Simulation summary

wurtzite AlN, Sn substituting for Al, 1 out of 18 | DFT (PBEsol) | lattice parameter a: 3.137 Å | unit-cell parameter c: 5.061 Å | mean distance between the dopant and its 4 nearest neighbours: 2.153 Å | change in average atomic volume: 3.088 %
LiNbO₃ (space group C2/m) | SevenNet-0 (machine-learned potential) | volume: 13 A^3/atom; vs observed: LiNbO3 (R3c): volume 10.62 Å³/atom (293 K, diffraction)
ordered Ga₀.₆Al₀.₄As (space group Cm) | PBE+D3(BJ) | ΔEf: -0.3 eV per atom
HgMg4ZnS4Se2 (space group Cm), Bi substituting for S (site 1 of 4), 1 in 8 | DFT (PBE) | M_tot per cell: 1 μ_B | largest on-site spin moment: 0.191 μ_B
CrNbSe₄, sheet | DFT (PBEsol) | lattice parameter a: 3.416 Å | lattice parameter b: 5.788 Å | average nearest-neighbor distance ⟨dNN⟩: 2.491 Å | thickness t measured between outermost atomic centres: 3.261 Å | mean Se–neighbor distance (3 nearest neighbors): 2.524 Å
L12 HfRh₃, neutral Rh vacancy defect, 32-atom host supercell | DFT (PBE) | average outward breathing displacement of the defect's nearest neighbours: -0.013 Å | maximum host-atom displacement Δr_max: 0.045 Å
B20 AuBe(001) surface, film 4.7 angstroms in thickness | DFT-LDA (remark: doubtful: it includes the strain energy of another functional's geometry) | γ_surf: 1.4 J/m^2
Sr₂SnBiP₂ (space group P4mm) | MACE-MPA-0 (machine-learned potential) (remark: without LO-TO splitting) | maximum zone-center phonon frequency (no LO-TO splitting): 318 cm-1
RuNi₂Si₆(110) surface (space group Immm), film 9.5 angstroms in thickness | RPBE | density of states within about 0.2 eV of the Fermi energy: 0.364 states/eV per atom
In₃PAsSb(100) surface (space group Imm2), film 6.5 angstroms in thickness | hybrid DFT (HSE06) | computed minimum direct band gap: 1.254 eV
WMo3S4Se4 (space group P3m1), neutral Se-on-S antisite (site 2 of 4), 36-atom cell, from the pure elements | optB88-vdW (remark: doubtful: it includes the strain energy of another functional's geometry) | formation energy E_f: 0.8 eV
cubic SrTiO₃ | PBE0 | computed width of the largest electronic gap close to EF: 4.014 eV | computed HOMO-LUMO energy gap ΔEHL: 4.014 eV; vs observed: band gap 3.2 eV (bulk)
In₂AlAs₂Sb(010) surface (space group Imm2), film 8.6 angstroms in thickness | PET-OMat-S (machine-learned potential) | γ_surf: 0.5 J/m^2
Zn₆S₂Se₃Te (space group Pm), neutral S vacancy defect (site 2 of 2), 24-atom host supercell | DFT (r2SCAN) | average outward breathing displacement of the defect's nearest neighbours: -0.053 Å | maximum host-atom displacement Δr_max: 0.690 Å
theophrastite (H₂NiO₂), sheet, 2 ML | DFT (r2SCAN) | net spin moment: 0.4 μB/atom
Ti₂Ag(001) surface (space group I4/mmm), film 17.9 angstroms in thickness | r²SCAN+rVV10 (remark: doubtful: it includes the strain energy of another functional's geometry) | γ_surf: 3.2 J/m^2
TaWS₄ (space group P6̄m2), neutral Ta vacancy defect, 24-atom cell, chemical potentials of the pure elements | PET-OMat-S (machine-learned potential) (remark: doubtful: it includes the strain energy of another functional's geometry) | formation energy E_f: 5.5 eV
C54 TiSi2 (space group Fddd), (100) surface, 6.0 Å film | DFT (PBEsol) | average nearest-neighbor distance ⟨dNN⟩: 2.481 Å | film thickness (nucleus to nucleus): 4.701 Å | shortest nearest-neighbor distance: 2.449 Å
K₃SbS₄ (space group I4̄3m) | r²SCAN+D3(BJ) | mean clamped-ion dielectric constant: 3.682 | zero-frequency electronic refractive index (directional average): 1.919 | birefringence n∥ − n⊥ relative to the optic axis: 0.000
2H delafossite CuAlO₂(112̄0) surface, film 7.1 angstroms in thickness | hybrid DFT (HSE06) | conduction band minimum below the vacuum level: 2.6 eV
SrRuO3 (space group Cmcm), neutral O vacancy (5-fold site), 30-atom cell, from the pure elements | DFT (r2SCAN) (remark: doubtful: it includes the strain energy of another functional's geometry) | formation energy E_f: 3.8 eV
HfTaNbC₃ (space group Imm2), neutral C vacancy defect (site 2 of 3), 30-atom cell, chemical potentials of the pure elements | DFT-LDA (remark: doubtful: it includes the strain energy of another functional's geometry) | formation energy E_f: 0.9 eV
CoSi2, (111) film, about 9 Å thick, with V for the outermost Si | DFT (PBEsol) | workfunction: 3.4 eV
ZrN (space group P6₃/mmc), neutral O in an interstitial position, 36-atom host supercell, Zr-rich regime | DFT (r2SCAN) (remark: doubtful: it includes the strain energy of another functional's geometry) | formation energy E_f: -0.6 eV
Ba₃Sr₂CdO₆ (space group Pmmm) | SevenNet-l3i5 (machine-learned potential) | ΔEf: -2.2 eV per atom
ZnTe(110) surface (space group F4̄3m), film 13.1 angstroms in thickness | PBE0@PBE | conduction band minimum below the vacuum level: 3.0 eV; vs observed: ZnTe (cubic, F-43m): electron affinity 3.53 eV (298 K)
Ti2TaNbCo12 (space group I4/mmm) | DFT (r2SCAN) (remark: doubtful: it includes the strain energy of another functional's geometry) | ΔEf: -0.1 eV per atom
SbVSe4 (space group P-6m2), Ti substituting for V, under +2% of biaxial strain in the (0001) plane (on the ordered crystal's own axes), 1 in 4 | PET-OMat-S (machine-learned potential) (remark: doubtful: it includes the strain energy of another functional's geometry) | substitution energy: -1.0 eV
MgZnO2 (space group Pmc21), (010) surface, 11.4 Å film | revPBE+D3(BJ) | conduction band minimum below the vacuum level: 3.6 eV
TaNb₆P₇ (space group P6̄m2), neutral P vacancy defect (site 4 of 4), 42-atom host supercell | DFT (PBE) | average outward breathing displacement of the defect's nearest neighbours: -0.006 Å | maximum host-atom displacement Δr_max: 0.045 Å
Sb4Se3Te3 (space group C2/m), sheet, 2 layers | rev-vdW-DF2 | IP: 5.2 eV
Zr₂CN(112̄0) surface (space group R3̄m), film 9.8 angstroms in thickness | DFT (r2SCAN) | density of states within about 0.2 eV of the Fermi energy: 0.394 states/eV per atom